We ran SevenNet-0+D3(BJ) (machine-learned potential) on AlInScN3 in P3m1, trigonal and found that its volume is 10.8 Å³ per atom.

When FeMnAs in P-62m, hexagonal is calculated with GGA-PBE, the volume is 13.1 Å³ per atom. When FeMnAs (P-62m) is measured, the volume is 13.38 Å³/atom (diffraction).

We ran MACE-MPA-0 (machine-learned potential) on powellite (MoCaO4) and found that its volume is 13.8 Å³ per atom. Experiment gives it a volume of 12.99 Å³/atom (298 K, diffraction).

We ran MACE-MPA-0 (machine-learned potential) on AgSbO3 in P4/mbm, tetragonal and found that its volume is 12.6 Å³ per atom. As measured, AgSbO3 (Fd-3m) has a volume of 13.44 Å³/atom (298 K, diffraction).

When RuNi2CoSi8 in P4/mmm, tetragonal is calculated with GGA-PBE, the volume is 13.7 Å³ per atom.

When SnSiC2 in P-4m2, tetragonal is calculated with SCAN, the volume is 12.9 Å³ per atom.

We ran GGA-PBEsol on alpha-InCuSe2 and found that its volume is 24.0 Å³ per atom. When it is measured, the volume is 24.24 Å³/atom (diffraction).

We ran SevenNet-l3i5 (machine-learned potential) on Co3Pd in P-6m2, hexagonal and found that its volume is 12.2 Å³ per atom.